formula; symmetry; case; theory; remark; result; experiment
orthorhombic lead tin oxide (PbSnO₃); No. 63; -; PBE+D3; -; theoretical minimum direct band gap 1.938 eV; PbSnO3 (Fd-3m): band gap 2.8 eV (powder, UV-vis diffuse reflectance)
MnTe; P63/mmc; +1.5% shear strain between [0001] and [1-100]; LDA (VWN); doubtful; DOS near EF (about ±0.2 eV) 0.464 states/eV per atom; -